Calculated properties

Within DFT-PBEsol, orthorhombic NbRh (Pmma) is found to have a volume of 15.4 Å³ per atom. In experiments on it, the volume is 15.25 Å³/atom (diffraction).
tetragonal PbTiO3 (P4mm) was studied in DFT-PBE (remark: doubtful: it relaxed to a cell whose proportions differ from the given one's by over 8%), where its energy relative to the Pm-3m structure equals -43.95 meV/atom.
Within DFT-PBE, monoclinic MgO6Zn5 (Cm) (-3.6% biaxial strain in (001), no Poisson relaxation) is found to have a hole mass (harmonic mean over directions) of 0.623 m_e, an energy relative to the unstrained cell of 32.25 meV/atom and a mean in-plane stress, positive in tension of -12.09 GPa.
Within DFT-r2SCAN, orthorhombic BaS6Sn2Sr (Imm2) (remark: doubtful: the gap is so narrow that the bands may be inverted) is found to have a mean electron effective mass of 0.58 electron masses.
orthorhombic O6Si2Zr (C222) (at p = 3 GPa) was studied in HSE06@PBE, where its computed band gap equals 6.83 eV.
Within DFT-PBEsol, a sheet of InTe is found to have an ionization potential of 5.48 eV.
hexagonal scandium monotelluride (P6_3/mmc) (under uniaxial strain of +3% in the [0001] direction) was studied in DFT-PBEsol, where its volume equals 24.5 Å³ per atom. In the lab, unstrained ScTe (P63/mmc) shows a volume of 24.71 Å³/atom (293 K, diffraction).
Within DFT-PBEsol, Pt3Zn3Sn2 (P-6m2) (+1.5% biaxial strain in the (0001) plane) is found to have a volume of 16.8 Å³ per atom.
Within PBE+D3(BJ), WSSe (P-3m1) (+0.75% uniaxial strain along [11-20]) is found to have an energy relative to the unstrained cell of 0.697 meV/atom and a uniaxial stress, positive in tension of 1.619 GPa.
monoclinic ruthenium(VIII) oxide (C2/c) (-1.5% biaxial strain parallel to (100)) was studied in r2SCAN+D3(BJ), where its mean electron effective mass equals 2.31 electron masses.
Within DFT-PBE, a sheet of Bi2O4Sr (+1.5% in-plane biaxial strain) is found to have a mean distance to the nearest neighbour of 2.146 Å, a height between the outermost atoms of 6.387 Å, a shortest distance from Bi to its first shell of neighbours of 2.040 Å and a longest distance from Bi to its first shell of neighbours of 2.319 Å.
orthorhombic SZO (Cmcm) was studied in DFT-PBE (remark: doubtful: it includes the strain energy of another functional's geometry), where its energy relative to the Pm-3m structure equals -40.55 meV/atom.
21R-silicon carbide was studied in GFN1-xTB (tight binding), where its hole mass (harmonic mean over directions) equals 0.917 m_e. As measured, SiC (6H, P63mc) has a hole mass of 1 m_e.
tetragonal strontium magnesium tungstate (under uniaxial strain of +1% in the [001] direction) was studied in DFT-r2SCAN, where its computed smallest direct gap equals 3.337 eV. In experiments on unstrained Sr2MgWO6 (I4/m), the optical gap is 3.6 eV (at room temperature, from the onset of optical absorption).
MoSTe (R3m) (+2.4% biaxial strain in the (0001) plane) was studied in PBE+D3(BJ), where its volume equals 21.1 Å³ per atom.
wurtzite aluminum antimonide (at the lattice parameters of GaSb) was studied in DFT-PBEsol, where its bulk modulus equals 58 GPa. Experiment gives unstrained AlSb (F-43m) a bulk modulus of 59.4 GPa (300 K).
FeCoNi (P3m1) (+2% uniaxial strain along [0001]) was studied in MEAM (force field), where its energy relative to the unstrained cell equals 3.536 meV/atom and its uniaxial stress, positive in tension equals 5.001 GPa.
Within PET-OMat-S (machine-learned potential), orthorhombic N4NbTaV2 (Pmm2) is found to have a formation energy of -1.17 eV per atom.
A sheet of MoSSe was studied in DFT-PBE (remark: doubtful), where its electron affinity equals 4.49 eV.
hexagonal AsNi2P (P-6m2) (+1% biaxial strain parallel to (0001)) was studied in PET-OMAD-S (machine-learned potential), where its lowest optical phonon at the zone centre (negative if imaginary) equals 122.5 cm⁻¹.
Within DFT-r2SCAN, L12 Fe3Pt (Pm-3m) (+2% biaxial strain in the (001) plane, other dimensions held) (remark: doubtful) is found to have an energy relative to the unstrained cell of 11.07 meV/atom.
orthorhombic TaW2 (Fmmm) was studied in DFT-PBE, where its density of states within about 0.2 eV of the Fermi level equals 0.460 states/eV per atom and its mean Fermi velocity equals 7.546 10⁵ m/s.
Within DFT-PBEsol, In2AlN3 (Imm2) (-1.2% uniaxial strain along [001]) is found to have a lowest optical phonon at the zone centre (negative if imaginary) of 109.2 cm⁻¹.
Within DFT (LDA), rhombohedral AgCl5Li4 (R-3m) (under uniaxial strain of -1% in the [11-20] direction) is found to have an energy relative to the unstrained cell of 0.275 meV/atom and a uniaxial stress, positive in tension of -0.528 GPa.